revTPSS predicts that a 2D slab of Sb1 Sc1 Se1 Te2 (isotropic in-plane strain of -2.4%) (remark: doubtful) has a conduction band minimum below the vacuum level of 4.66 eV. r2SCAN meta-GGA gives C1 Si5 Sn2 [Cmm2, orthorhombic] (-1.5% strain applied along the [010] axis) a lattice parameter along the a axis of 7.627 angstrom, a b lattice parameter of 7.646 angstrom, a lattice constant c of 5.546 angstrom, a mass per unit volume of 4.003 g/cm^3, an average nearest-neighbor distance of 2.209 angstrom and a d_min(Sn–first shell) of 2.290 angstrom. DFT (PBEsol) predicts that O3 Pb1 Ta1 [Pm-3m, cubic] has an average volume per atom of 13.2 Å3/atom. SevenNet-l3i5 (machine-learned potential) gives Hf2 O9 Pb3 Zr1 [P4/mmm, tetragonal] an average volume per atom of 14.5 Å3/atom. PBE+D3(BJ) gives ordered W0.75Mo0.25S2 [Imm2, orthorhombic] (+1% (010) biaxial strain) a harmonic average of the effective mass of holes over crystal directions of 0.625 m_e, a ΔE vs. the undeformed cell of 2.975 meV per atom and an average in-plane stress (tensile positive) of 2.869 GPa. DFT (PBEsol) gives beta-Zn2V2O7 (+2% (010) biaxial strain) a lattice parameter along the a axis of 6.566 angstrom, a b lattice parameter of 8.280 angstrom, a lattice constant c of 5.083 angstrom, a mass per unit volume of 4.272 g/cm^3, an average nearest-neighbor distance of 1.768 angstrom and a d_min(Zn–first shell) of 1.992 angstrom. DFT (PBEsol) gives Li2 Nb1 O6 Sb1 [R3, rhombohedral] an E_form of -2.17 eV per atom. PET-OMat-S (machine-learned potential) predicts that Hf2 N4 Ru1 W1 [Pmmm, orthorhombic] has an average volume per atom of 10.9 Å3/atom. r2SCAN+D3(BJ) gives ReSSe [R3m] (remark: doubtful) a mean density of states in a window of roughly ±0.2 eV centred on EF of 0.973 states/eV per atom. Tersoff (force field) gives hexagonal-diamond Ge [P63/mmc, hexagonal] (+2.4% strain applied along the [11-20] axis) a lowest optical phonon frequency at Γ (imaginary shown as negative) of 107.9 cm⁻¹. WC gives a 2D slab of Se3 Sn1 Te1 Ti1 a mean density of states in a window of roughly ±0.2 eV centred on EF of 0.287 states/eV per atom. MACE-MPA-0 (machine-learned potential) predicts that Co2 Ga9 K1 [P6/mmm, hexagonal] has a lowest optical phonon frequency at Γ (imaginary shown as negative) of 26.66 cm⁻¹. HSE06@PBE predicts that a 2D slab of As2 S3 (uniaxial ΔL/L0 = +2% along the in-plane direction orthogonal to a shortest lattice vector) has an E_vac − E_VBM of 6.27 eV. DFT (PBEsol) gives ordered Ba0.5Ca0.5TiO3 [P4/mmm, tetragonal] (under uniaxial strain of +2% in the [001] direction, other dimensions fixed) (remark: doubtful) a harmonic average of the effective mass of holes over crystal directions of 1.181 m_e. DFT (PBE) predicts that shandite-type Co3Sn2S2 (FM spin arrangement) has an average volume per atom of 15.8 Å3/atom. Experiment gives Co3Sn2S2 (R-3m) a volume of 15.54 Å³/atom (diffraction). DFT (PBE) predicts that CuPt-ordered Al0.5Ga0.5As (remark: without LO-TO splitting) has a top zone-centre optical mode of 348 cm⁻¹. SevenNet-0 (machine-learned potential) predicts that Al1 Ir3 [P-3m1, trigonal] has an average volume per atom of 14.4 Å3/atom. PET-MAD-S 1.6 (machine-learned potential) predicts that ordered Mg0.5Zn0.5Se [R3m, rhombohedral] has a bulk modulus B0 of 53 GPa. HSE06@PBE gives BaSrZr2O6 [Amm2] (+4.5% biaxial strain in the (001) plane, other dimensions held) a calculated direct band gap of 5.139 eV. PET-OMAD-S (machine-learned potential) predicts that N3 Nb1 Ta1 Ti1 [P3m1, trigonal] (under an applied pressure of 20 GPa) has an average volume per atom of 9.5 Å3/atom. DFT (PBEsol) predicts that Ba2 Bi1 Nb1 O6 [P4/mmm, tetragonal] (under an applied pressure of 6 GPa) has a lattice parameter along the a axis of 4.221 angstrom, a lattice constant c of 8.416 angstrom, a mass per unit volume of 7.446 g/cm^3, an average nearest-neighbor distance of 2.220 angstrom, a d_min(Ba–first shell) of 2.966 angstrom and a longest Ba–X distance (X = first-shell neighbor) of 2.995 angstrom. DFT (PBE) gives Cl4 Cs6 O1 [R-3c, rhombohedral] (-1% (0001) biaxial strain) a (0001) out-of-plane strain of 0.565 %. DFT (PBE) predicts that Nb1 O8 Sc1 Sr4 [C2/m, monoclinic] (+0.5% strain applied along the [010] axis) has a calculated direct band gap of 2.397 eV. DFT (PBE) gives Al1 O4 P1 [P21, monoclinic] (-1.5% (010) biaxial strain) a calculated direct band gap of 5.544 eV.